Compound	Symmetry	System	Functional	Remark	Result	measured
cubic Hf3N4	I-43d	Mn substituting for Hf, 4.17% Mn	DFT (r2SCAN)	doubtful: the cell isn't fully relaxed	computed widest gap near the Fermi level 0.937 eV; computed gap between filled and empty levels 0.000 eV	undoped Hf3N4 (I-43d): band gap = 2.05 eV (soft X-ray absorption and emission spectroscopy)
GaAl4P4As	Cm	neutral P vacancy (site 1 of 4), 30-atom cell	HSE12	doubtful: the k-mesh, or the interpolation on it, may be too coarse	computed widest gap near the Fermi level 1.743 eV; net spin moment of the cell 0.250 μB; largest spin moment on one atom 0.029 μB	-
CsReF₈	P4/nmm, #129	-	RS-DDH	-	computed widest gap near the Fermi level 6.385 eV; computed gap between filled and empty levels 6.385 eV	-
wurtzite-stannite MgCu₂SiS₄	-	silver at the copper position (Ag_Cu), 12.5% Ag doping	sX-LDA	-	computed widest gap near the Fermi level 2.920 eV; computed gap between filled and empty levels 2.920 eV	undoped MgCu2SiS4 (Pmn21): band gap = 3.2 eV (powder, UV/Vis/NIR diffuse reflectance)
Zn3V2O8	Cmce	Ti substituting for Zn (site 2 of 2), 1 in 6	DFT (r2SCAN)	-	computed widest gap near the Fermi level 2.304 eV; computed gap between filled and empty levels 0.353 eV	undoped Zn3V2O8 (Cmce): band gap = 2.96 eV (powder, UV-vis absorption edge with integrating sphere)
orthorhombic AgCNS	-	selenium at the silver position (Se_Ag), 1 out of 8	hybrid DFT (HSE06)	-	computed widest gap near the Fermi level 2.680 eV; computed gap between filled and empty levels 0.732 eV; net spin moment of the cell 1 μB	AgCNS (C2/c): band gap = 3.4 eV (powder, nanostructure, diffuse reflectance)
Ga₂AlN₃	P31m, #157	tin at the gallium position (Sn_Ga) (site 1 of 2), 1 out of 12	hybrid DFT (HSE06)	-	computed widest gap near the Fermi level 3.213 eV; computed gap between filled and empty levels 0.000 eV	Ga2AlN3 (alloy, P63mc): band gap = 4.09 eV (film, photoluminescence peak)
Y₂ScAlN₄	I4̄, #82	oxygen at the nitrogen position (O_N), 6.25% O doping	DD-r2SCANH	doubtful: the moment doesn't fit the electron count, so bands are partly filled on this k-mesh	computed widest gap near the Fermi level 3.100 eV; computed gap between filled and empty levels 0.000 eV; net spin moment of the cell 0.750 μB; largest spin moment on one atom 0.035 μB	-
FeC₆N₆H₈O₂	C2/m, #12	sulfur at the nitrogen position (S_N) (next to 2 C), 1 out of 12	r2SCAN+rVV10	-	computed widest gap near the Fermi level 0.600 eV; computed gap between filled and empty levels 0.049 eV	-
InGa₆Sb₇	P1, #1	neutral antisite indium on the gallium sublattice (In_Ga) (site 1 of 6), 28 atoms per supercell	r2SCANh	-	computed widest gap near the Fermi level 0.842 eV; computed gap between filled and empty levels 0.842 eV	-
MgCN₂	P6₃/mmc, #194	-	hybrid DFT (HSE06)	-	computed widest gap near the Fermi level 5.038 eV; computed gap between filled and empty levels 5.038 eV	-
In₃GaAl₄As₈	Pm, #6	boron at the aluminum position (B_Al) (site 2 of 4), 12.5% B doping	DFT (r2SCAN)	-	computed widest gap near the Fermi level 1.098 eV; computed gap between filled and empty levels 1.098 eV	-
GaAl3As4	P3m1	-	RS-DDH	-	computed widest gap near the Fermi level 1.791 eV; computed gap between filled and empty levels 1.791 eV	Ga0.25Al0.75As (alloy, F-43m): band gap = 2.0 eV (300 K, indirect, Schottky barrier photoresponse)
ordered Hf₀.₇₅Ti₀.₂₅O₂	P4̄3m, #215	neutral interstitial hafnium (Hfᵢ), 24 atoms per supercell	hybrid DFT (HSE06)	-	computed widest gap near the Fermi level 3.417 eV; computed gap between filled and empty levels 0.961 eV	-
Zn₄O₃S	I4̄2m, #121	selenium at the sulfur position (Se_S), 1 out of 4	RS-DDH	-	computed widest gap near the Fermi level 2.192 eV; computed gap between filled and empty levels 2.192 eV	-
Ag₂HgSnTe₄	I4̄2m, #121	neutral tellurium-site vacancy (V_Te), 32 atoms per supercell	N12-SX	-	computed widest gap near the Fermi level 0.592 eV; computed gap between filled and empty levels 0.592 eV	-
Al₇As₆Sb	Cm, #8	magnesium at the aluminum position (Mg_Al) (site 5 of 7), 1 out of 21	hybrid DFT (HSE06)	-	computed widest gap near the Fermi level 1.507 eV; computed gap between filled and empty levels 0.000 eV	-
HfTi₂SnS₈	P3m1, #156	neutral oxygen interstitial (Oᵢ), 36 atoms per supercell	HSE06+D3(BJ)	doubtful: the cells may differ in a second way, such as a distortion that only some of them made, so their differences needn't come from the stated change	computed widest gap near the Fermi level 1.435 eV; computed gap between filled and empty levels 1.435 eV	-
Hg₅ZnS₆	P3m1, #156	-	r2SCANh+SOC	-	computed widest gap near the Fermi level 0.549 eV; computed gap between filled and empty levels 0.549 eV	-
Y3Sc3In2N8	Pm	Hg substituting for In (site 1 of 2), 1 in 4	hybrid DFT (HSE06)	-	computed widest gap near the Fermi level 1.200 eV; computed gap between filled and empty levels 0.000 eV	-
Ga₄N₃As	Pm, #6	neutral antisite gallium on the arsenic sublattice (Ga_As), 32 atoms per supercell	SOGGA11-X	-	computed widest gap near the Fermi level 2.689 eV; computed gap between filled and empty levels 2.689 eV	-
NaYPO₄F	C2/m, #12	-	hybrid DFT (HSE06)	-	computed widest gap near the Fermi level 7.487 eV; computed gap between filled and empty levels 7.487 eV	-
Rb2PdO2	Immm	-	DD-RSH-CAM	-	computed widest gap near the Fermi level 4.899 eV; computed gap between filled and empty levels 4.899 eV	-
ordered Mg₀.₅Hg₀.₅S	Cm, #8	copper at the magnesium position (Cu_Mg) (site 2 of 2), 1 out of 8	hybrid DFT (HSE06)	-	computed widest gap near the Fermi level 1.001 eV; computed gap between filled and empty levels 1.001 eV; net spin moment of the cell 1 μB; largest spin moment on one atom 0.546 μB	-
AgCu₂BiF₈	I4̄, #82	neutral antisite silver on the copper sublattice (Ag_Cu) (site 2 of 2), 24 atoms per supercell	hybrid DFT (HSE06)	doubtful	computed widest gap near the Fermi level 2.139 eV	-
hexagonal diamond Si	-	-	r2SCAN0	-	computed widest gap near the Fermi level 1.721 eV; computed gap between filled and empty levels 1.721 eV	band gap = 1.2 eV (4-layer polytype, optical transmission)
SnGeSe₃	P2₁/c, #14	neutral antisite germanium on the tin sublattice (Ge_Sn), 40 atoms per supercell	DSH	-	computed widest gap near the Fermi level 1.709 eV; computed gap between filled and empty levels 1.709 eV	-
Ni₃ZnO₇	R3̄, #148	-	hybrid DFT (HSE06)	-	computed widest gap near the Fermi level 2.768 eV; computed gap between filled and empty levels 2.768 eV	-
GaI₂	C2/m, #12	silicon at the gallium position (Si_Ga), 1 out of 8	HSE06+D3(BJ)	-	computed widest gap near the Fermi level 1.062 eV; computed gap between filled and empty levels 0.000 eV	-
Al₆As₅Sb	P4̄m2, #115	tellurium at the arsenic position (Te_As) (site 3 of 3), 1 out of 20	TM	-	computed widest gap near the Fermi level 0.963 eV; computed gap between filled and empty levels 0.000 eV	-
Zn₃In₂Ge₃N₈	Pm, #6	carbon at the nitrogen position (C_N) (site 2 of 8), 1 out of 16	DFT-PBEsol	-	computed widest gap near the Fermi level 0.365 eV; computed gap between filled and empty levels 0.000 eV	-
Au₄FBr₃	Cmm2, #35	mercury at the gold position (Hg_Au) (next to 2 Br), 1 out of 16	HSE06+D3(BJ)	-	computed widest gap near the Fermi level 1.232 eV; computed gap between filled and empty levels 0.000 eV	-